Q: What does r²SCAN+D4 give for BaLa<sub>2</sub>In<sub>2</sub>S<sub>7</sub> (Pbam)?
A: The lattice constant a is 11.618 Å, the b-axis length is 12.443 Å and the cell length c is 4.079 Å.

Q: What does r²SCAN, corrected for spin-orbit coupling give for LiCa<sub>3</sub>OsO<sub>6</sub> (R-3c)?
A: The formation energy is -2.52 eV/atom.

In the lab, CaS (Fm-3m) shows a highest zone-centre phonon of 229 cm⁻¹ (single crystal, infrared reflection).
Task: estimate the B3LYP result for rock-salt CaS (Fm-3m) (remark: without LO-TO splitting).
Answer: top zone-centre optical mode 210 cm^-1

In the lab, PdGa (P213) shows a formation enthalpy of -143 kJ/mol (give or take 0.024, by high-temperature direct synthesis calorimetry).
Task: estimate the HSE06+D3 result for PdGa (P2<sub>1</sub>3).
Answer: formation energy -0.86 eV/atom

Task: estimate the PBE0 result for CrCl2 (Pnnm) (remark: in its own antiferromagnetic order).
Answer: net magnetization 0.00 μB per atom

Task: estimate the r²SCANh result for B2 ZrRu (Pm-3m).
Answer: net magnetization 0.00 μB per atom

When BaSnO3 (Pm-3m) is measured, the volume is 13.87 Å³/atom (diffraction).
Q: What does vdW-DF-cx give for cubic perovskite barium tin oxide?
A: The volume per atom is 14.1 Å³ per atom.

Q: What does MS2 give for tetragonal Na3SbS4 (P-421c)?
A: The formation energy is -0.87 eV/atom.

Experiment gives K2Se (Fm-3m) a volume of 37.69 Å³/atom (diffraction).
Task: estimate the SCAN result for antifluorite dipotassium selenide.
Answer: volume per atom 37.3 Å³ per atom

Q: What does r²SCAN+D3 give for Hg<sub>3</sub>AsS<sub>4</sub>Br (P6<sub>3</sub>mc)?
A: The calculated minimum direct band gap is 1.99 eV.

Q: What does vdW-DF2 give for triclinic copper(II) tungstate (P-1) (remark: in its own antiferromagnetic order)?
A: The net magnetization is 0.00 μB per atom.

Q: What does r²SCAN+D3 give for olivine Tm<sub>2</sub>ZnS<sub>4</sub>?
A: The formation energy is -2.00 eV/atom.